Task: estimate the BEEF-vdW result for AlB2-type uranium diboride.
Answer: length of lattice vector a 3.092 Å and c-axis lattice parameter 4.021 Å
Experimentally, it has a = 3.131, c = 3.987 Å (AlB2 type).

Task: estimate the PBE result for rock-salt yttrium monoantimonide.
Answer: isotropic modulus of rigidity 35.5 GPa, E (polycrystalline average) 89.1 GPa, isotropic Poisson ratio ν 0.254, elastic tensor component C11 146 GPa, elastic tensor component C12 17.9 GPa and elastic tensor component C13 17.9 GPa

Q: What does rev-vdW-DF2 give for Cs3Cu2I5 (space group #62)?
A: The volume is 42 Å3/atom.
As measured, it has a volume of 42.57 Å³/atom (diffraction).

Q: What does PBE+U give for delafossite CoPdO2 (space group R-3m)?
A: The formation energy is -1.0 eV atom⁻¹.

Q: What does LAK give for L12 PtCu3?
A: The volume is 13 Å3/atom.

Task: estimate the LAK, Reuss's bound, as under hydrostatic pressure result for 2H-MoSe2 (space group P63/mmc).
Answer: K0 27 GPa
In experiments on MoSe2 (P63/mmc), the bulk modulus is 45.7 GPa.

Task: estimate the PBE result for fcc platinum.
Answer: length of lattice vector a 3.970 Å
When it is measured, a = 3.92 Å (fcc).

Q: What does BLYP give for calcite-type cobaltous carbonate?
A: The computed minimum direct band gap is 0.71 eV.

Task: estimate the LAK result for Ni3S2 (space group R32).
Answer: length of lattice vector a 5.788 Å and c-axis lattice parameter 7.223 Å
As measured, it has a = 5.73, c = 7.13 Å (heazlewoodite).

Q: What does HSE06 give for Ru3Sn7 (space group #229)?
A: The length of lattice vector a is 9.342 Å.
As measured, it has a = 9.351 Å (Ir3Sn7 type (D8f)).

Q: What does r2SCANh give for brownmillerite Sr2Co2O5 (space group #46)?
A: The volume is 13 Å3/atom.
When it is measured, the volume is 13.36 Å³/atom (diffraction).

Q: What does AM05 give for Cs2CuNbSe4 (space group #70)?
A: The volume is 34 Å3/atom.
When Cs2CuNbSe4 (Fddd) is measured, the volume is 33.39 Å³/atom (293 K, diffraction).